Crystal, Symmetry, Case, Theory, Remark, Mean electron effective mass [m_e], expt.
zinc-blende CdSe, -, +1.5% strain applied along the [111] axis, HSE, -, 0.11, "CdSe (F-43m): electron mass = 0.119 m_e (film, doped, 10.5 nm, 4.2 K, cyclotron resonance)"
Li2BaSiO4, I-42m, +1% biaxial strain in the (100) plane, r2SCAN+rVV10, -, 0.52, -
BaIn2B2O7, Cmcm, on the lattice of BaGa2B2O7, r²SCAN, -, 0.44, -
Na2UO4, Pbam, +3% shear strain between [010] and [100], r2SCAN+D4, doubtful, 9.32, -
CaOF, C2/m, +2.4% biaxial strain in the (001) plane, r²SCAN, -, 1.29, -
ordered GaSe0.5S0.5, "R3m, no. 160", (0001) in-plane biaxial strain of +2%, rev-vdW-DF2, -, 0.12, -
ordered W0.75Mo0.25SeTe, "Cm, no. 8", +2% strain applied along the [100] axis, rev-vdW-DF2, doubtful, 0.55, -
Si4H8N2S2, "C2/c, no. 15", -, rVV10, -, 1.08, -